Simulation summary

Crystal; Space group; Case; Functional; Remark; E_form [eV per atom]; experimental value
MoReC2Te2; P2/m; -; LDA; -; 0.86; -
CrMo3O12; Pm; -; r²SCAN+rVV10; -; -1.94; -
Fe3 Mn5 Nb4; #38; -; GGA-PBE; -; -0.14; -
AlBi2FeO6; R3; -; GGA-PBE; doubtful: it includes the strain energy of another functional's geometry; -1.60; -
C2 Hf1 Si1; #160; -; BLYP; -; -0.18; -
Ta1 Te4 W1; #187; -; rev-vdW-DF2; -; -0.17; -
O10 Sn3 Ti2; #136; -; MACE-MPA-0 (machine-learned potential); -; -2.34; -
HfW5N6; P-6m2; -; PET-OMat-S (machine-learned potential); -; -0.28; -
Al3 As1 N1 P1; #44; -; PET-OMAD-S (machine-learned potential); -; -0.57; -
As1 Nb3 P2; #8; Cm configuration, 25% heteroatomic pairs; GGA-PBEsol; -; -0.99; -
Ge2 S1 Se7 Sn2; #8; -; rev-vdW-DF2; -; -0.23; -
ilmenite lithium niobate; -; -; r²SCAN; doubtful: it includes the strain energy of another functional's geometry; -2.68; LiNbO3 (rhombohedral, R3c): formation enthalpy -2.782 eV/atom (powder, 298 K, oxide melt solution calorimetry with thermochemical cycle)
N3 Nb1 Zr2; #187; -; GGA-PBE; -; -1.28; -
Al2 La1 Lu1 O6; #155; -; GGA-PBE; -; -3.19; -
beta-bismuth monoiodide; #12; initialized in form 1 of C2/m; PBE+D3(BJ); -; -0.50; formation enthalpy -0.289 eV/atom (298 K)
In4 O8 Si1; #12; -; MACE-MPA-0 (machine-learned potential); -; -1.83; -
BaSrZr2O6; Amm2; -; LDA; doubtful: it includes the strain energy of another functional's geometry; -3.79; -
Na2 Nb1 O6 Ta1; #146; -; GGA-PBE; doubtful: it includes the strain energy of another functional's geometry; -2.56; -
O6 Sn1 Sr2 Ti1; #12; -; GGA-PBE; -; -2.68; -
Al2 As4 In3 Sb1; #8; -; GGA-PBE; doubtful: it includes the strain energy of another functional's geometry; -0.27; -
O4 Pr2 Zn1; #139; -; GGA-PBEsol; -; -2.82; -
Ge1 O4 Sn1; #31; -; GGA-PBE; doubtful: it includes the strain energy of another functional's geometry; -1.51; -
Cd1 S1 Te4; #31; -; MS2; doubtful: it includes the strain energy of another functional's geometry; 0.10; -
B1 N5 Sc4; #12; -; GGA-PBEsol; -; -1.28; -
As1 Br1 Sn1; #156; -; LDA; doubtful: it includes the strain energy of another functional's geometry; -0.29; -
O6 Sr1 Ti2 Zr1; #155; -; GGA-PBE; -; -2.91; -
Pd2 Pt1 Si4 Ti1; #6; -; GGA-PBE; -; -0.49; -
Al3 Ir1 Ni1 Rh1; #99; -; r²SCAN; doubtful: it includes the strain energy of another functional's geometry; -0.97; -
Cl3 I3 Rb2 W1; #160; -; GGA-PBEsol; -; -1.09; -
Fe1 O6 Ru1 Sr2; #123; -; GGA-PBEsol; -; -2.00; -
Co2 Fe4 Ni1 Pt1; #12; -; GGA-PBE; -; -0.05; -
Au10CdSn; C2; -; GGA-PBE; -; -0.07; -